DFT-HSE06 gives Ge5C in #156 a calculated band gap of 0.00 eV.
DFT (LDA) predicts that LaNiBi in #194 has an energy of formation of -0.65 eV/atom.
In experiments on InBr3 (C2/m), the formation enthalpy is -428.8 kJ/mol (at 298 K). r2SCAN+D3(BJ) gives InBr3 (indium tribromide) in #12 an energy of formation of -1.23 eV/atom.
DFT-r2SCAN predicts that Ni2AuCd in #123 has a lowest optical phonon at the zone centre (negative if imaginary) of 86.50 cm⁻¹.
DFT-PBEsol gives K2Ag2ThS4 in C2/m a mean electron mass of 0.57 m_e.
PET-MAD-S 1.6 (machine-learned potential) gives RaCaSe2 in #166 (remark: without LO-TO splitting) a top optical phonon of 216 cm-1.
HSE12s gives PtFe2 in #225 a density of states within about 0.2 eV of the Fermi level of 0.210 states/eV per atom, a spin polarisation near the Fermi level of 23.61 % and a largest spin moment on one atom of 3.901 μB.
AM05+U+SOC predicts that BaMn2Bi2O in #123 has a calculated band gap of 0.00 eV.
WC gives BaAlZn2 in #225 a mean Fermi velocity of 8.746 10⁵ m/s.
DFT-PBEsol gives Ti2Ni2Cu2InAl in #115 a phonon-limited resistivity at 300 K of 36.3 μΩ cm.
DFT-r2SCAN gives AgNiZn2 in P4/mmm (on the lattice of RhNiZn2) a net moment of 0.00 μB/atom.
When unstrained TaC (Fm-3m) is measured, the resistivity is 25 μΩ cm (295 K, handbook value). DFT-PBEsol predicts that B1 tantalum monocarbide (+2.25% [001]/[110] shear strain) has a phonon-limited resistivity at 300 K of 15.0 μΩ cm.
DFT-HSE06 gives LaAu2InO4 in P-3m1 a lowest optical phonon at the zone centre (negative if imaginary) of 27.84 cm⁻¹.
As measured, unstrained BP (F-43m) has a volume of 11.77 Å³/atom (diffraction). GFN1-xTB (tight binding) predicts that zinc-blende BP in F-43m (-1% biaxial strain in the (110) plane) has a volume of 11.8 Å³/atom.
DFT-PBEsol gives AcHgO6I in #149 ((10-10) plane strained biaxially by +3%) a volume of 15.9 Å³/atom.
DFT-r2SCAN gives CoAlF6 in #148 an energy of formation of -2.96 eV/atom.
DFT-HSE06 predicts that KN3 (potassium azide) in #166 has a calculated band gap of 5.45 eV.
vdW-DF3-opt1 gives LaCd5 in #191 (at the lattice parameters of LaAg5) a density of states within about 0.2 eV of the Fermi level of 0.399 states/eV per atom.
DFT-PBEsol gives Nb3Ru4Cu in #139 (-3.6% equibiaxial strain in (001), other strain components zero) a calculated band gap of 0.00 eV.
DFT-PBEsol predicts that InGa3P3As in #38 (under uniaxial strain of -1% in the [001] direction) has a volume of 21.9 Å³/atom.
In experiments on Li3Sb (Fm-3m), the volume is 17.75 Å³/atom (diffraction). DFT-PBEsol gives beta-trilithium antimonide a volume of 17.1 Å³/atom.
DFT-r2SCAN gives Cr5Cu in #10 a lattice constant a of 3.971 Å, a lattice constant b of 2.897 Å, a lattice constant c of 6.258 Å, a density of 7.865 g/cm³, a mean distance to the nearest neighbour of 2.431 Å and a mean distance from Cu to its 14 nearest neighbours of 2.619 Å.
rev-vdW-DF2 gives MgCdSe2 in #123 (remark: without LO-TO splitting) a top optical phonon of 175 cm-1.
DFT-PBEsol gives Sr2CuAgP2 in #187 (remark: without LO-TO splitting) a top optical phonon of 293 cm-1.